We ran r2SCAN meta-GGA on a neutral vacant tellurium site in BiCsSTe in R3m (28-atom cell) and found that its calculated largest energy gap near the Fermi level is 1.454 eV and its calculated gap between the highest occupied and lowest unoccupied levels is 1.454 eV.
We ran r2SCAN+D3(BJ)-ATM on a neutral vacant oxygen site in Br<sub>4</sub>ORbV in C2 (28-atom cell) (remark: doubtful: differences from other cells or methods may come from unequal k-meshes, smearings or other settings) and found that its maximum atom-resolved spin moment is 0.912 μ_B.
When a mercury dopant on an aluminum site (next to 8 Cu and 4 Mn) in Al<sub>2</sub>Cu<sub>4</sub>MnZn in P4/mmm (1 in 8) is calculated with PBEsol+DMFT, the largest local d moment surviving at long times in the paramagnet is 3.187 μ_B and the max. instantaneous d moment is 3.387 μ_B.
When the (110) surface of HfPdAgIn in F-43m (4.7 Å film) is calculated with r2SCAN+rVV10, the surface energy is 1.49 J/m^2.
We ran r2SCAN meta-GGA on the (110) surface of CaZnIn4 in Cmcm (13.0 Å film) (remark: doubtful) and found that its electronic density of states near the Fermi level (within about 0.2 eV) is 0.368 states/eV per atom.
When NTa in I4<sub>1</sub>md is calculated with MACE-MPA-0 (machine-learned potential), the atomic volume is 10.9 Å3/atom. Measurements on NTa (P6/mmm) find a volume of 11.28 Å³/atom (diffraction).
We ran revTPSS on ordered Sn<sub>0.4</sub>Si<sub>0.1</sub>Ge<sub>0.5</sub> in Cm and found that its electronic density of states near the Fermi level (within about 0.4 eV) is 0.091 states/eV per atom.
We ran r2SCAN meta-GGA on a germanium dopant on an aluminum site (next to 7 Al, 3 Ir and 1 V) in Al<sub>8</sub>Ir<sub>2</sub>V in Immm (1 in 32) and found that its energy of substitution is 0.91 eV.
When Hf<sub>2</sub>OsTi in P4/mmm is calculated with SCAN, the electronic density of states near the Fermi level (within about 0.4 eV) is 1.055 states/eV per atom.
We ran SevenNet-l3i5 (machine-learned potential) on H substituting for O (site 1 of 2) in CdBi2PbO6 in R3 (1 in 24) and found that its energy of substitution is 2.51 eV.
We ran HSE12 on As<sub>2</sub>CaCu<sub>2</sub> in Cmme and found that its electronic density of states near the Fermi level (within about 0.4 eV) is 0.194 states/eV per atom.
We ran GGA-PBEsol on the (010) AuIn<sub>3</sub>Sr<sub>2</sub> surface in Cm (7.3 Å film) and found that its electronic density of states near the Fermi level (within about 0.2 eV) is 0.687 states/eV per atom.
When Mg<sub>3</sub>Pb<sub>4</sub>S<sub>7</sub> in R-3m is calculated with HISS+SOC, the calculated gap between the highest occupied and lowest unoccupied levels is 0.174 eV.
We ran vdW-DF-C09 on the (100) HgS<sub>2</sub>Tl<sub>4</sub> surface in P-1 (15.5 Å film) and found that its calculated E<sub>g</sub> (direct) is 1.253 eV.
We ran r2SCAN meta-GGA on the (100) Cu<sub>3</sub>Pd surface in I4/mmm (7.4 Å film) and found that its workfunction is 4.67 eV.
When a neutral vacant silicon site (site 3 of 4) in CGe<sub>7</sub>Si<sub>4</sub> in Cm (36-atom cell, from the pure elements) is calculated with r2SCAN meta-GGA, the formation energy is 2.16 eV.
When a neutral vacant nickel site (site 3 of 4) in CoFe<sub>4</sub>Ni<sub>7</sub> in P-1 (24-atom cell, from the pure elements) is calculated with r2SCAN meta-GGA, the formation energy is 1.88 eV.
When a neutral oxygen interstitial in Pd<sub>9</sub>Ta<sub>2</sub>Te in P4/mmm (24-atom cell) is calculated with r2SCAN meta-GGA, the greatest distance moved by any host atom is 0.472 Å.
When the (010) ordered MoP<sub>1.5</sub>As<sub>0.5</sub> surface in Cm (7.9 Å film) is calculated with BEEF-vdW (remark: doubtful: it includes the strain energy of another functional's geometry), the surface energy is 2.21 J/m^2.
We ran r2SCAN+D3(BJ)+SOC on the (100) ordered Ba<sub>0.75</sub>Sr<sub>0.25</sub> surface in C2/m (15.3 Å film) and found that its electronic density of states near the Fermi level (within about 0.2 eV) is 1.527 states/eV per atom.
When the (100) LaPdRuSi<sub>2</sub> surface in I-4m2 (12.3 Å film) is calculated with r2SCAN+SOC, the electronic density of states near the Fermi level (within about 0.2 eV) is 0.439 states/eV per atom.
We ran r2SCAN meta-GGA on In2SbSe in C2/m and found that its electronic density of states near the Fermi level (within about 0.4 eV) is 0.296 states/eV per atom, its isotropic shear modulus μ (Hill approximation) is 31.14 GPa, its modulus of elasticity (Hill average) is 79.32 GPa, its ν<sub>H</sub> is 0.274, its v<sub>L</sub> (polycrystal) is 3.850 km/s and its transverse sound velocity v<sub>t</sub> of the polycrystalline aggregate is 2.149 km/s.
When Ti3SiN2 in P63/mmc is calculated with HISS, the electronic density of states near the Fermi level (within about 0.4 eV) is 0.269 states/eV per atom.
We ran GGA-PBEsol on Pb substituting for V in K2H2VOF5 in C2/c (1 in 4) and found that its cell spin magnetic moment is 5 μ_B and its maximum atom-resolved spin moment is 1.330 μ_B.
When a neutral vacant copper site in Ba<sub>2</sub>CuF<sub>6</sub> in Cmce (36-atom cell, from the pure elements) is calculated with SevenNet-l3i5 (machine-learned potential), the formation energy is 2.37 eV.
We ran GGA-PBEsol on Bi<sub>4</sub>LaSbY<sub>4</sub> in Immm and found that its atomic volume is 31.0 Å3/atom.
We ran HSE06 hybrid DFT on Ba2Bi2NiTe2O12 in R-3 and found that its lattice parameter along the a axis is 5.639 Å, its c-axis length is 28.14 Å, its ρ is 7.706 g/cm3, its mean nearest-neighbor separation is 2.052 Å and its mean Ba–neighbor distance (12 nearest neighbors) is 2.940 Å.
We ran TASK on Ag<sub>8</sub>Pd in I4/mmm and found that its electronic density of states near the Fermi level (within about 0.4 eV) is 0.196 states/eV per atom.
We ran GGA-PBEsol on Si substituting for C (next to 6 Zr) in YZr3C2S2 in P3m1 (1 in 8) and found that its electronic density of states near the Fermi level (within about 0.4 eV) is 0.318 states/eV per atom.
We ran HSE03 on the (001) Ba<sub>2</sub>IrO<sub>3</sub> surface in Immm (13.3 Å film) and found that its workfunction is 1.73 eV.
We ran PET-OMat-S (machine-learned potential) on neutral selenium on the phosphorus site in La<sub>3</sub>PSe<sub>2</sub> in C2/m (36-atom cell, from the pure elements) and found that its formation energy is -0.46 eV.
When the (10-10) wurtzite CdO surface (12.6 Å film) is calculated with r2SCAN meta-GGA, the surface energy is 0.90 J/m^2. When CdO (Fm-3m) is measured, the mean surface energy is 0.5 J/m² (rough surface enthalpy from heat of dissolution of powder, heat of solution calorimetry).